Sn$_{2}$Mn$_{2}$Lu (I4/mmm) by PET-OMat-S (machine-learned potential) (remark: not the ground state) -> average volume per atom 20.3 Å³/atom
Co3Pt2PdNi2 (Pmmm) by EAM (force field) -> average volume per atom 12.3 Å³/atom
Cu$_{3}$Ru$_{2}$Mo$_{3}$ (R32) by MS1 -> average volume per atom 13.7 Å³/atom
CuCo$_{7}$ (Fm$\bar{3}$m) by SevenNet-0 (machine-learned potential) -> average volume per atom 11.1 Å³/atom
Pd$_{3}$Y$_{2}$In (P4/mmm) by OFR2 -> average volume per atom 19.7 Å³/atom
Cd$_{3}$Ni$_{4}$Fe (P4/mmm) by r2SCAN-L -> average volume per atom 14.2 Å³/atom
VHfO$_{4}$ (I4$_{1}$md) by MACE-MPA-0 (machine-learned potential) -> average volume per atom 11.6 Å³/atom
C6H6O7 (P212121), at 2 GPa by r2SCAN+D3(BJ) -> average volume per atom 8.5 Å³/atom; vs experiment: C6H6O7 (P212121) at ambient pressure: volume 9.64 Å³/atom (292 K, diffraction)
C$_{6}$H$_{4}$BClF$_{3}$NO$_{2}$ (C2/c) by r2SCAN+D3(BJ) -> average volume per atom 11.6 Å³/atom; vs experiment: volume 12.17 Å³/atom (120 K, diffraction)
In$_{8}$AuAg$_{3}$ (I4/m) by PET-MAD-S 1.6 (machine-learned potential) -> average volume per atom 22.5 Å³/atom
Nb3CoNi2Si3 (P3m1), -1% biaxial strain in the (0001) plane by GGA-PBEsol -> average volume per atom 14.6 Å³/atom
SiTe$_{2}$ (I$\bar{4}$2d), at 6 gigapascals by r²SCAN -> average volume per atom 27.9 Å³/atom
Ni$_{4}$PdCo (C2/m), uniaxial strain ∥ [100]: +1.5% by EAM (force field) -> average volume per atom 11.7 Å³/atom
AlPt$_{6}$Cr (P4/mmm) by GGA-PBEsol -> average volume per atom 14.5 Å³/atom
NiLa (Cmcm), ε$_{biax}$ = +2% in the (001) plane by CHGNet 0.3.0 (machine-learned potential) -> average volume per atom 23.2 Å³/atom
Co$_{6}$NiTi (I4/mmm) by EAM (force field) -> average volume per atom 11.9 Å³/atom